crystal & symmetry & system & theory & result & lab value \\
\hline
Ba₂ScAl₃O₈ & P3 & - & MACE-MPA-0 (machine-learned potential) & minimum optical phonon frequency ω_min at the Γ point (imaginary modes negative) -39.23 cm-1 & - \\
Cd4MnSe4Te & I-4 & - & r2SCAN+rVV10 & total magnetic moment per atom 0.5 μB per atom & - \\
CuBiO2 & P21/m & -2.25% biaxial strain in the (001) plane & PBEsol & volume per atom 16 A^3/atom & - \\
MnS₂ (manganese disulfide) & P6₃mc & spins 90° spiral & LDA & total magnetic moment per atom 0.0 μB per atom & - \\
RbFeF₆ & R3̄ & on the lattice of KFeF6 & PBEsol & total magnetic moment per atom 0.4 μB per atom & - \\
C₁₄H₂₄Si₂ & C2/m & - & r2SCAN+rVV10 & volume per atom 9 A^3/atom & volume 10.27 Å³/atom (173 K, diffraction) \\
Pb₄Sb₆S₁₃ & P1 & at 1 GPa & HSE06 & calculated minimum direct band gap 1.517 eV & - \\
full-Heusler MnCo₂Al & - & -1.5% biaxial strain in the (001) plane & PET-OMat-S (machine-learned potential) & volume per atom 11 A^3/atom & - \\